{"formula": "CrHfO6Sb", "sg": "P21/c", "xc": "r²SCAN+U", "formation energy per atom [eV per atom]": -2.59}
{"formula": "HgO6Pt2", "sg": "Pnnm", "xc": "DFT-PBEsol", "shear modulus G [GPa]": 55, "modulus of elasticity [GPa]": 150}
{"formula": "Cs6MnHfO6", "sg": "P21", "xc": "r²SCAN+U", "remark": "the magnetic order is undecided", "total magnetic moment per atom [μ_B/atom]": 0.00}
{"formula": "AlAsHf2Ni2", "sg": "I-42d", "xc": "DFT-r2SCAN", "calculated bandgap energy [eV]": 0.67}
{"formula": "TaNi3", "sg": "Pmmn", "xc": "DFT-r2SCAN", "atomic volume [Å^3/atom]": 12.0, "experiment": "volume = 12.22 Å³/atom (diffraction)"}
{"formula": "PtZn4", "sg": "P213", "xc": "DFT-r2SCAN", "atomic volume [Å^3/atom]": 14.5}
{"formula": "LuNbO3", "sg": "Pnma", "xc": "DFT-HSE06", "calculated bandgap energy [eV]": 1.39}
{"formula": "Be2Pd", "sg": "P63/mmc", "case": "spin-orbit: if heavy", "xc": "r²SCAN with the coupling to phonons", "γ (r2SCAN, with SOC correction if any) [mJ/(mol K²)]": 2.61}